Computed values

| compound | space group | system | functional | remark | result | lab value |
|---|---|---|---|---|---|---|
| monoclinic TiBaO₂S | #6 | uniaxial strain ε = -0.8% along [010] | DFT (PBEsol) | doubtful | effective mass of electrons 1.01 m_0 | - |
| tetragonal NbFeBa₂O₆ | #123 | +3% biaxial strain parallel to (001), zero out-of-plane strain | CHGNet 0.3.0 (machine-learned potential) | - | strain energy 25.20 meV/atom; average of the two in-plane principal stresses (tension taken as positive) 9.114 GPa | - |
| zinc-blende BeS | F-43m | +1.5% uniaxial strain along [001] | r2SCAN meta-GGA | - | volumetric mass density 2.342 g cm⁻³; mean distance to the closest neighbouring atom 2.115 Å; shortest bond length from Be to its first coordination sphere 2.115 Å; longest Be bond length in the first coordination shell 2.115 Å; mean lateral strain ε_lat -0.408 % | unstrained BeS (cubic, F-43m): density = 2.36 g/cm³ (298 K) |
| GeSe₂ | - | freestanding sheet | r2SCAN meta-GGA | - | calculated smallest direct gap 0.734 eV | - |
| trigonal CrHf₂N₃ | #164 | (0001)-plane biaxial strain: +3% | DFT (PBE) | doubtful | lattice constant c 7.235 Å; shortest bond length from Hf to its first coordination sphere 2.235 Å | - |
| vacancy-ordered double perovskite Rb2TeCl6 | Fm-3m | -2.4% biaxial strain in the (001) plane | DFT (PBE) | without LO-TO splitting | maximum zone-center phonon frequency (no LO-TO splitting) 281 cm-1 | unstrained Rb2TeCl6 (Fm-3m): highest zone-centre phonon = 300 cm⁻¹ (powder, Raman) |
| orthorhombic Ni₂SiAs | #31 | - | DFT-LDA | doubtful | electronic DOS g(EF) 0.438 states/eV per atom | - |
| HfZrO4 | P-4m2 | +1.2% biaxial strain in the (001) plane | MACE-MPA-0+D3(BJ) (machine-learned potential) | - | strain energy 5.603 meV/atom; average of the two in-plane principal stresses (tension taken as positive) 6.497 GPa | - |
| CrTaTe4 | P-6m2 | - | rev-vdW-DF2 | - | calculated E_gap 0.0 eV | - |
| orthorhombic SiGe | #25 | - | GFN1-xTB (tight binding) | - | cell volume per atom 23 Å3/atom | - |
| tetragonal RuCoSi₂ | #99 | - | DFT (PBEsol) | - | density of states within about 0.2 eV of the Fermi energy 0.653 states/eV per atom; mean Fermi velocity ⟨vF⟩ 2.560 10⁵ m/s | - |
| monoclinic Ga₂In₃Sb₅ | #8 | - | PET-MAD-S 1.6+D3(BJ) (machine-learned potential) | - | lowest zone-center optical phonon frequency (negative if imaginary) 41.72 cm-1 | - |